Computed values

[r²SCAN] SiSn (I212121): transverse acoustic velocity v_T in polycrystalline form = 3.030 km s⁻¹, Debye temperature from elastic wave velocities = 333.8 K
[r²SCAN] BC8 elemental silicon: transverse acoustic velocity v_T in polycrystalline form = 5.518 km s⁻¹, Debye temperature from elastic wave velocities = 686.0 K; vs observed: Debye temperature 517 K (polycrystal, calorimetric, low-temperature heat capacity); Si (Fd-3m): transverse speed of sound 5420 m/s (average value)
[LDA] Al3As2Sb (I-4m2): transverse acoustic velocity v_T in polycrystalline form = 3.090 km s⁻¹, Debye temperature from elastic wave velocities = 353.3 K
[LDA] MnZn3 (Pm-3m) (remark: not the ground state): transverse acoustic velocity v_T in polycrystalline form = 2.774 km s⁻¹, Debye temperature from elastic wave velocities = 395.1 K
[PBEsol] NbAl (Cmmm): transverse acoustic velocity v_T in polycrystalline form = 3.507 km s⁻¹, Debye temperature from elastic wave velocities = 458.7 K
[PBEsol] YGaAl2N4 (C2/m): transverse acoustic velocity v_T in polycrystalline form = 4.750 km s⁻¹, Debye temperature from elastic wave velocities = 724.9 K
[r²SCAN] Al4P2AsSb (Cm): transverse acoustic velocity v_T in polycrystalline form = 3.658 km s⁻¹, Debye temperature from elastic wave velocities = 424.4 K
[PBE] wurtzite AlSb (P63mc): transverse acoustic velocity v_T in polycrystalline form = 2.627 km s⁻¹, Debye temperature from elastic wave velocities = 279.0 K; vs observed: AlSb (F-43m): transverse speed of sound 2.84 km/s; AlSb (zincblende, F-43m): Debye temperature 292 K (300 K)
[PBEsol] GaAlN2 (Pmn21): transverse acoustic velocity v_T in polycrystalline form = 4.891 km s⁻¹, Debye temperature from elastic wave velocities = 729.5 K
[MACE-MPA-0 (machine-learned potential)] TaWCrC (P3m1): transverse acoustic velocity v_T in polycrystalline form = 2.284 km s⁻¹, Debye temperature from elastic wave velocities = 322.8 K
[PBEsol] KMnAs (P4/nmm): transverse acoustic velocity v_T in polycrystalline form = 2.160 km s⁻¹, Debye temperature from elastic wave velocities = 247.9 K
[PBE] InBSb2 (R3m): transverse acoustic velocity v_T in polycrystalline form = 1.929 km s⁻¹, Debye temperature from elastic wave velocities = 214.8 K
[PET-OMAD-S (machine-learned potential)] TaNbSb2 (P1), P1 order with 69% unlike pairs: transverse acoustic velocity v_T in polycrystalline form = 2.514 km s⁻¹, Debye temperature from elastic wave velocities = 304.3 K
[PBE] SnCd2F6 (Cmmm): transverse acoustic velocity v_T in polycrystalline form = 1.883 km s⁻¹, Debye temperature from elastic wave velocities = 257.5 K
[PBEsol] nickel (Fm-3m): transverse acoustic velocity v_T in polycrystalline form = 3.420 km s⁻¹, Debye temperature from elastic wave velocities = 520.9 K; vs observed: transverse speed of sound 2990 m/s (polycrystal, unmagnetized), Debye temperature 450 K (low-temperature value)
[PBEsol] Sc2AlN3 (Immm): transverse acoustic velocity v_T in polycrystalline form = 6.111 km s⁻¹, Debye temperature from elastic wave velocities = 924.6 K
[r²SCAN] SrCa (Pmma): transverse acoustic velocity v_T in polycrystalline form = 1.827 km s⁻¹, Debye temperature from elastic wave velocities = 164.8 K
[PBE] SnSi3O8 (Immm): transverse acoustic velocity v_T in polycrystalline form = 5.328 km s⁻¹, Debye temperature from elastic wave velocities = 841.2 K
[GFN1-xTB (tight binding)] GeSi9 (R3m): transverse acoustic velocity v_T in polycrystalline form = 4.307 km s⁻¹, Debye temperature from elastic wave velocities = 507.9 K
[optB88-vdW] InBPSb (R3m): transverse acoustic velocity v_T in polycrystalline form = 2.897 km s⁻¹, Debye temperature from elastic wave velocities = 337.4 K
[PBEsol] ZrTiSi2 (Pmmm): transverse acoustic velocity v_T in polycrystalline form = 3.164 km s⁻¹, Debye temperature from elastic wave velocities = 420.7 K
[PBE] Sc4In3N7 (C2/m): transverse acoustic velocity v_T in polycrystalline form = 4.301 km s⁻¹, Debye temperature from elastic wave velocities = 617.7 K
[PBEsol] AlGaP2S8 (C2): transverse acoustic velocity v_T in polycrystalline form = 2.529 km s⁻¹, Debye temperature from elastic wave velocities = 298.1 K
[LDA] TaW (Cmmm): transverse acoustic velocity v_T in polycrystalline form = 2.219 km s⁻¹, Debye temperature from elastic wave velocities = 293.8 K
[r²SCAN] WAl (Cmmm): transverse acoustic velocity v_T in polycrystalline form = 2.795 km s⁻¹, Debye temperature from elastic wave velocities = 376.0 K
[PBEsol] InGa3N4 (Cm): transverse acoustic velocity v_T in polycrystalline form = 3.690 km s⁻¹, Debye temperature from elastic wave velocities = 529.7 K
[r²SCAN] NaScZn4P4 (P2/m): transverse acoustic velocity v_T in polycrystalline form = 3.450 km s⁻¹, Debye temperature from elastic wave velocities = 436.4 K
[PBEsol] W3Ni (Pm-3m) (remark: doubtful): transverse acoustic velocity v_T in polycrystalline form = 2.267 km s⁻¹, Debye temperature from elastic wave velocities = 312.3 K
[PBE] B3PAsSb (P3m1): transverse acoustic velocity v_T in polycrystalline form = 4.806 km s⁻¹, Debye temperature from elastic wave velocities = 640.7 K
[PBEsol] magnesium chromite (I4_1/amd): transverse acoustic velocity v_T in polycrystalline form = 3.664 km s⁻¹, Debye temperature from elastic wave velocities = 566.1 K
[PBE] Ga2AlPAs2 (I-4m2): transverse acoustic velocity v_T in polycrystalline form = 3.202 km s⁻¹, Debye temperature from elastic wave velocities = 373.2 K
[PBE] Ga3PAs2 (P3m1): transverse acoustic velocity v_T in polycrystalline form = 3.020 km s⁻¹, Debye temperature from elastic wave velocities = 350.3 K